DFT results

zirconium disulfide (ZrS2) (No. 14) | GFN1-xTB (tight binding) | computed minimum direct energy gap 0.758 eV
VWO5 (No. 25), +4.5% biaxial strain in the (001) plane | PBE | lattice parameter along the a axis 4.015 angstrom | lattice parameter b 12.85 angstrom | lattice parameter c 3.790 angstrom | density ρ 5.349 g/cm³ | mean nearest-neighbour distance 1.858 angstrom | min. V–1NN distance 1.656 angstrom
AsSb3 (Cm), +1% biaxial strain in the (100) plane | LDA (remark: doubtful) | mean density of states in a window of roughly ±0.2 eV centred on E_F 0.113 states/eV per atom
CSi3 (No. 156) | LDA | cell volume per atom 14.3 A^3/atom
TaW (No. 67), +0.5% biaxial strain in the (100) plane | PBEsol | cell volume per atom 16.7 A^3/atom
GeBiSb3Se7 (P3m1) | rVV10 | density ρ 5.978 g/cm³ | mean nearest-neighbour distance 2.884 angstrom | lattice parameter along the a axis 4.137 angstrom | lattice parameter c 22.48 angstrom | mean first-shell distance at the Se site 2.953 angstrom
Mn2AlSb (No. 4), +2% uniaxial strain along [001], other dimensions held | PBE | net spin moment 1.07 Bohr magnetons per atom
NaCl-type indium monoselenide | r²SCAN | formation energy -0.55 eV/atom [observed: InSe (phase not stated): formation enthalpy = -118 kJ/mol (298.15 K)]
Co2Cu2Al (Imm2), -1.5% uniaxial strain along [100], other dimensions held | PBEsol | mean density of states in a window of roughly ±0.2 eV centred on E_F 0.647 states/eV per atom | near-E_F spin polarization -40.05 % | maximum spin magnetic moment on a single atom 1.571 μB | energy relative to the unstrained structure 3.053 meV atom⁻¹
ScLuAl2O6 (No. 164), +0.75% shear strain between [0001] and [1-100] | PBEsol | computed E_g 3.74 eV
15R-silicon carbide | PBE0 | computed minimum direct energy gap 5.028 eV [observed: SiC (3C, F-43m): smallest direct gap = 6.0 eV (298 K)]
manganese distannide (MnSn2) (No. 140), -1% uniaxial strain along [100] | PBE | net spin moment 0.72 Bohr magnetons per atom
V3Sb2O8 (P21/c) | PBE+U | formation energy -2.08 eV/atom
WMoO6 (No. 123) | PET-OMAD-S (machine-learned potential) | cell volume per atom 13.7 A^3/atom
Ge2Y2Te5 (No. 164), -0.75% biaxial strain in the (0001) plane | LDA | energy relative to the unstrained structure 0.894 meV atom⁻¹ | avg. in-plane stress (+ = tension) -0.656 GPa
tungsten trisulfide (WS3) (No. 113) | PBE+D3(BJ) | lattice parameter along the a axis 11.32 angstrom | lattice parameter c 3.740 angstrom | density ρ 3.882 g/cm³ | mean nearest-neighbour distance 2.175 angstrom | min. S–1NN distance 2.130 angstrom | distance from S to its farthest first-shell neighbor 2.310 angstrom
Sn3S5Se (No. 156), -0.75% biaxial strain in the (0001) plane | PET-OMat-S+D3(BJ) (machine-learned potential) | cell volume per atom 23.1 A^3/atom
KAg2PS4 (No. 121), on the lattice of KAg2SbS4 | PBE | computed minimum direct energy gap 1.826 eV
PbGe (No. 216), on the lattice of SnGe | PBE | mean nearest-neighbour distance 2.687 angstrom | average Pb-site bond length (4 nearest neighbors) 2.687 angstrom
In4B2NSb5 (No. 156) | MACE-MPA-0 (machine-learned potential) | cell volume per atom 24.4 A^3/atom
SrEu3O4 (No. 221), on the lattice of BaEu3O4 | PBEsol+U | net spin moment 2.62 Bohr magnetons per atom
4H-germanium, +2.25% biaxial strain in the (10-10) plane, other dimensions held | GFN1-xTB (tight binding) | lowest optical-branch frequency at the BZ center (negative for an imaginary mode) 42.97 cm⁻¹
K3Fe2NiF9 (No. 123) | r²SCAN | maximum spin magnetic moment on a single atom 3.730 μB
ZrMoN2 (No. 164) | PBEsol | mean density of states in a window of roughly ±0.2 eV centred on E_F 0.300 states/eV per atom | mean Fermi velocity ⟨v_F⟩ 3.694 10⁵ m/s
NaCl-type tin selenide | PBE | density ρ 5.897 g/cm³ | mean nearest-neighbour distance 3.031 angstrom | lattice parameter along the a axis 6.061 angstrom | average Sn-site bond length (6 nearest neighbors) 3.031 angstrom [observed: a = 6.02 Å (halite, 298 K); SnSe (orthorhombic, Pnma): density = 6.174 g/cm³]
NaLi2F3 (No. 10), -0.5% biaxial strain in the (010) plane | PBEsol | cell volume per atom 9.6 A^3/atom
La2RuAlO6 (No. 123), at 12 GPa | rev-vdW-DF2 | mean density of states in a window of roughly ±0.2 eV centred on E_F 0.341 states/eV per atom | maximum spin magnetic moment on a single atom 0.000 μB
NaMoO2 (No. 166), +2.4% biaxial strain in the (0001) plane | PBE | cell volume per atom 10.9 A^3/atom
MoWO5 (No. 107) | WC | formation energy -1.98 eV/atom
Li2ZnCoF7 (No. 74) | PBE+U | formation energy -2.61 eV/atom
ZrSi2N4 (No. 11), on the lattice of GeSi2N4 | HSE06@PBE | computed minimum direct energy gap 3.287 eV
tin dioxide (SnO2) (No. 155) | PBE | cell volume per atom 27.0 A^3/atom [observed: SnO2 (P42/mnm): volume = 11.92 Å³/atom (diffraction)]